DFT results

Cu4AgAl5 (space group P4/mmm) was studied in HSEsol (remark: doubtful: it relaxed to a cell whose proportions differ from the given one's by over 8%), where its cell volume per atom equals 13.6 A^3/atom. Within r²SCAN, L10 NiFe (+1.5% [110] uniaxial strain) (remark: without LO-TO splitting) is found to have a top zone-centre optical mode of 306 cm-1. Experimentally, HgCN2 (P21/c) has a volume of 15.25 Å³/atom (diffraction). HgCN2 (space group P21/c) was studied in rev-vdW-DF2, where its cell volume per atom equals 15.5 A^3/atom. Hf5Au3 (space group P4/mmm) (+3% shear strain between [110] and [001]) was studied in GGA-PBEsol, where its electronic density of states near the Fermi level (within about 0.2 eV) equals 0.706 states/eV per atom, its ΔE vs. the undeformed cell equals 3.695 meV/atom and its shear stress equals 2.175 GPa. Cs2LiMnCl6 (space group Fm-3m) was studied in SevenNet-l3i5 (machine-learned potential), where its v_L (polycrystal) equals 3.396 km s⁻¹, its polycrystalline transverse sound velocity equals 1.779 km s⁻¹ and its θ_D from elastic constants equals 197.2 K. Within MACE-MPA-0 (machine-learned potential), ordered LiTaSe0.5Te1.5 (space group P3m1) is found to have a lowest ω_opt(Γ) (< 0 if imaginary) of 31.40 cm-1. Within GAM, Ca8Co (space group Fm-3m) (-0.75% [110] uniaxial strain) is found to have a cell volume per atom of 37.5 A^3/atom. Ta2MnPt9 (space group P4/mmm) was studied in r2SCAN+SOC, where its electronic density of states near the Fermi level (within about 0.4 eV) equals 0.329 states/eV per atom, its highest spin moment of any atom equals 4.257 μB and its largest orbital moment magnitude on any atom equals 0.017 μB. La3Ni2N3P2 (space group I4/mmm) was studied in HSE, where its cell volume per atom equals 15.3 A^3/atom. Within r²SCAN, Mg2SnCdTe4 (space group C2/m) is found to have a lowest ω_opt(Γ) (< 0 if imaginary) of 50.23 cm-1. SrMnTeO6 (space group P312) was studied in r²SCAN, where its bulk modulus K equals 110 GPa. Within r²SCAN, SrLaBiZrO6 (space group R3) is found to have a 50th-percentile optical transition energy of 7.573 eV. Within HSE, K2Hf2O5 (space group C2/m) is found to have a calculated minimum direct energy gap of 5.171 eV and a 50th-percentile optical transition energy of 10.78 eV. Ti2AuAg (space group I4/mmm) was studied in RPA@r2SCAN, where its relative energy E_rel (reference: Pmma structure) equals 134.3 meV/atom. PbVS3 (space group Cmc21) (in the BaVS3 lattice) was studied in GGA-PBEsol, where its electronic density of states near the Fermi level (within about 0.2 eV) equals 0.453 states/eV per atom, its spin polarization near E_F equals 69.84 % and its highest spin moment of any atom equals 0.674 μB. FeCo3Pd4Ni6 (space group Pm) was studied in r2SCAN+rVV10, where its cell volume per atom equals 12.0 A^3/atom. RuCo2Ni2Si10 (space group R3m) (pressure: 6 GPa) was studied in r²SCAN, where its volume change equals -2.971 %. ordered Hf1.5Ti0.5CrSi2 (space group Amm2) (+2% [100] uniaxial strain) was studied in AM05, where its electronic density of states near the Fermi level (within about 0.2 eV) equals 0.559 states/eV per atom. Within LAK, ordered PbS0.2Se0.6Te0.2 (space group I4mm) (remark: doubtful: it includes the strain energy of another functional's geometry) is found to have an E_f of -0.64 eV per atom. Within MS-PBEl, NaMnAsO4 (space group I-4) (++− spin pattern) is found to have a net spin moment of 0.24 μB per atom. Within r²SCAN, wurtzite-derived Mg2SbN3 is found to have a Hill shear modulus of 65.07 GPa, an E_VRH of 166.8 GPa, a Voigt-Reuss-Hill Poisson ratio ν_VRH of 0.282, a v_L (polycrystal) of 7.011 km s⁻¹ and a polycrystalline transverse sound velocity of 3.864 km s⁻¹. Within GGA-PBEsol, Co2Ag2Ru (space group I4mm) is found to have a cell volume per atom of 13.5 A^3/atom. Zr6AlGa2N3 (space group C2/m) was studied in r²SCAN, where its E_f equals -1.20 eV per atom. Within r²SCAN, Cs2TiF2Cl4 (space group C2/m) is found to have a calculated energy gap of 2.54 eV. HfNbMnFe (space group F-43m) was studied in HSE, where its E_f equals 0.35 eV per atom. Within PET-OMat-S (machine-learned potential), Ag2CuSnS4 (space group I-42m) is found to have a C44 of 24.34 GPa, a Voigt-Reuss-Hill Poisson ratio ν_VRH of 0.368, a v_L (polycrystal) of 4.102 km s⁻¹, a polycrystalline transverse sound velocity of 1.877 km s⁻¹ and a θ_D from elastic constants of 222.6 K. scheelite strontium tungsten oxide (space group I41/a) (under +4.5% shear between [001] and [100]) was studied in evGW0@PBEsol, where its calculated energy gap equals 7.08 eV. Within MACE-MPA-0 (machine-learned potential), CaNi2GeSi (space group P4/nmm) (in the CaPt2GeSi lattice) is found to have a C44 of 33.08 GPa, a Voigt-Reuss-Hill Poisson ratio ν_VRH of 0.242, a v_L (polycrystal) of 4.308 km s⁻¹, a polycrystalline transverse sound velocity of 2.514 km s⁻¹ and a θ_D from elastic constants of 313.9 K. When unstrained Sb2SeTe2 (R-3m) is measured, the volume is 30.32 Å³/atom (302 K, diffraction). Within r2SCAN+D3(BJ), tetradymite-type Sb2SeTe2 ((11-20) in-plane biaxial strain of -2%) is found to have a cell volume per atom of 29.9 A^3/atom. TiTa2NiSi4 (space group Pmm2) was studied in GGA-PBEsol, where its longest Ti–neighbour distance in the first coordination sphere equals 2.886 angstrom. Mg2Au2Ga (space group P4/mbm) was studied in PET-MAD-S 1.6 (machine-learned potential), where its θ_D from elastic constants equals 199.5 K. Pd2Te (space group P63/mmc) was studied in MS0, where its calculated energy gap equals 0.00 eV.